At the DFT-r2SCAN level, Sn substituting for Fe in FeSi (space group Pm-3m) (6.25% Sn) shows a length of lattice vector a of 2.776 Å, a ⟨d⟩ from the doped site to its 8 NNs of 2.589 Å and a ΔV_atom/V_atom of 5.519 %.
At the DFT-r2SCAN level, Co3Rh3Mo2 (space group P-6m2) shows a length of lattice vector a of 5.315 Å and a c-axis lattice parameter of 4.245 Å.
At the DFT-r2SCAN level, Mo incorporated on the Ti sublattice (site 2 of 4) in Al6CuTi7 (space group P2/m) (1 out of 14) shows a length of lattice vector a of 6.858 Å, a b-axis length of 2.801 Å, a c-axis lattice parameter of 11.58 Å, a ⟨d⟩ from the doped site to its 12 NNs of 2.806 Å and a ΔV_atom/V_atom of -0.689 %.
At the DFT-r2SCAN level, InTi4N2S (space group P-6m2) shows a length of lattice vector a of 3.132 Å and a c-axis lattice parameter of 12.48 Å.
According to DFT-r2SCAN, Pd incorporated on the Zr sublattice in Ni2ZrSi2 (space group I4/mmm) (1 out of 5) has a length of lattice vector a of 3.734 Å, a c-axis lattice parameter of 9.711 Å, a ⟨d⟩ from the doped site to its 16 NNs of 2.996 Å and a ΔV_atom/V_atom of -0.139 %.
At the DFT-r2SCAN level, Se incorporated on the P sublattice in IrPTe (space group Pca2_1) (1 out of 8) shows a length of lattice vector a of 6.090 Å, a b-axis length of 6.116 Å, a c-axis lattice parameter of 6.078 Å, a ⟨d⟩ from the doped site to its 4 NNs of 2.529 Å and a ΔV_atom/V_atom of 1.040 %.
According to rev-vdW-DF2, GeTe (space group P2_12_12_1) has a length of lattice vector a of 5.031 Å, a b-axis length of 8.608 Å, a c-axis lattice parameter of 11.15 Å, a ρ of 5.506 g/cc, a mean nearest-neighbor separation of 2.674 Å and an average interlayer spacing of 5.577 Å. When GeTe (R3m) is measured, the density is 6.2 g/cm³.
At the DFT-PBEsol level, NiPtCo4 (space group Pmm2) shows a length of lattice vector a of 2.554 Å, a b-axis length of 3.484 Å and a c-axis lattice parameter of 7.624 Å.
At the DFT-r2SCAN level, Mg incorporated on the Zn sublattice in ZnAg3Sr2 (space group Fmmm) (1 out of 6) shows a length of lattice vector a of 8.392 Å, a b-axis length of 9.366 Å, a c-axis lattice parameter of 16.24 Å, a ⟨d⟩ from the doped site to its 3 NNs of 2.699 Å and a ΔV_atom/V_atom of 0.938 %.
At the DFT-r2SCAN level, Ta incorporated on the vanadium sublattice in V2MgO4 (space group I4_1/amd) (1 out of 8) shows a length of lattice vector a of 5.949 Å, a c-axis lattice parameter of 8.560 Å, a ⟨d⟩ from the doped site to its 6 NNs of 2.005 Å and a ΔV_atom/V_atom of 2.922 %.
At the DFT-r2SCAN level, L12 SnNi3 (space group Pm-3m) shows a length of lattice vector a of 3.692 Å, a ρ of 9.725 g/cc, a mean nearest-neighbor separation of 2.611 Å and an average bond length from Sn to its 12 closest atoms of 2.611 Å. When it is measured, a = 3.734 Å (single crystal, single-crystal X-ray diffraction).
According to DFT-r2SCAN, Zn incorporated on the Ag sublattice in CdAg2GeSe2Te2 (space group C2) (1 out of 8) has a length of lattice vector a of 13.66 Å, a b-axis length of 6.176 Å, a c-axis lattice parameter of 6.147 Å, a ⟨d⟩ from the doped site to its 4 NNs of 2.579 Å and a ΔV_atom/V_atom of 0.047 %.
At the DFT-PBEsol level, Zr incorporated on the Gd sublattice in M-type TaGdO4 (1 out of 4) shows a length of lattice vector a of 6.889 Å, a b-axis length of 10.88 Å, a c-axis lattice parameter of 5.046 Å, a ⟨d⟩ from the doped site to its 8 NNs of 2.247 Å and a ΔV_atom/V_atom of -2.957 %.
At the r²SCAN+rVV10 level, S substituting for F (site 3 of 3) in Ge2SnF8 (space group C2/m) (1 in 24) shows a length of lattice vector a of 9.337 Å, a b-axis length of 7.112 Å, a c-axis lattice parameter of 5.155 Å, a ⟨d⟩ from the doped site to its 2 NNs of 2.351 Å and a ΔV_atom/V_atom of 0.191 %.
At the DFT-PBEsol level, W incorporated on the Mo sublattice in Mo3Zn2O8 (space group P6_3mc) (1 out of 6) (remark: doubtful: this method may have relaxed the cell to another structure than the given one) shows a length of lattice vector a of 5.747 Å, a c-axis lattice parameter of 10.42 Å, a ⟨d⟩ from the doped site to its 6 NNs of 2.016 Å and a ΔV_atom/V_atom of 0.300 %.
At the DFT-HSE06 level, BaCaAg2Te2F2 (space group P4mm) shows a length of lattice vector a of 4.350 Å, a c-axis lattice parameter of 9.789 Å, a ρ of 6.152 g/cc, a mean nearest-neighbor separation of 2.695 Å and an average bond length from Te to its 4 closest atoms of 2.892 Å.